compound & space group & theory & remark & formation energy [eV per atom] & lab value \\
\hline
PdPtSbP & #156 & LDA & doubtful: it includes the strain energy of another functional's geometry & -0.31 & - \\
YAlPAs & #160 & PET-OMAD-S (machine-learned potential) & - & -0.67 & - \\
CrWB$_{4}$ & #187 & PBE & - & -0.37 & - \\
MoReS$_{4}$ & #187 & r2SCAN & doubtful: it includes the strain energy of another functional's geometry & -0.65 & - \\
Ru$_{2}$CoIrSi$_{8}$ & #166 & PBEsol & - & -0.40 & - \\
WSSe & #160 & r2SCAN+rVV10 & - & -0.78 & - \\
ordered In0.5Ga0.5AlO3 & P-3m1, trigonal & LDA & - & -2.73 & - \\
Hf$_{3}$RuNi$_{2}$Ge$_{3}$ & #38 & PBE & - & -0.69 & - \\
PtMg$_{2}$ & #225 & PBEsol & - & -0.50 & PtMg2 (I4/mcm): formation enthalpy = -196 kJ/mol (at 298 K, by solution calorimetry) \\
MnO$_{2}$ & #141 & PBE & not the ground state & -1.61 & MnO2 (pyrolusite, P42/mnm): formation enthalpy = -520 kJ/mol (298 K) \\
In$_{5}$P$_{4}$As & #82 & PET-OMAD-S+D3(BJ) (machine-learned potential) & - & -0.15 & - \\
InGaN$_{2}$ & #8 & LDA & - & -0.59 & - \\